Calculated properties

formula & space group & case & method & remark & result & expt. \\
\hline
HfNi$_2$ & #227 & same cell size and shape as HfW$_2$ & DFT-PBE & - & net magnetic moment μ 0.00 μB/atom & - \\
magnesium orthosilicate (Mg$_2$SiO$_4$) & #227 & 2.5 GPa & DFT-PBEsol & doubtful & hole eff. mass (directional harmonic avg.) 3.089 m₀ & - \\
MgNi2Sb & Fm-3m & - & DFT-PBEsol & - & mass per unit volume 7.720 g cm⁻³; ⟨d$_{NN}$⟩ 2.640 Å; a-axis lattice constant 6.097 Å; ⟨d$_{NN}$⟩ (Sb site, 8-fold coordination) 2.640 Å & a = 6.05 Å (L2_1) \\
InAl3Sb2As2 & P-4m2 & - & PBE+D3(BJ) & - & hole eff. mass (directional harmonic avg.) 0.158 m₀ & - \\
lead sulfide (PbS) & #131 & - & DFT-PBEsol & - & formation energy from the elements -0.13 eV per atom & PbS (Fm-3m): formation enthalpy -100 kJ/mol (298 K) \\
zinc blende silicon carbide & - & +4.5% (110) biaxial strain, out-of-plane dimension fixed & DFT (LDA) & - & hole eff. mass (directional harmonic avg.) 0.514 m₀; strain energy per atom 70.88 meV per atom; half-trace of the in-plane stress tensor (compression negative) 22.82 GPa & unstrained SiC (3C, F-43m): hole mass 0.45 m_e \\
MgPbSe2 & R-3m & - & DFT-PBE & - & average electron effective mass 0.25 m₀ & - \\
YBi$_2$O$_4$Cl & #123 & - & WC & - & computed electronic band gap 1.31 eV & band gap 2.5 eV (powder, diffuse reflectance) \\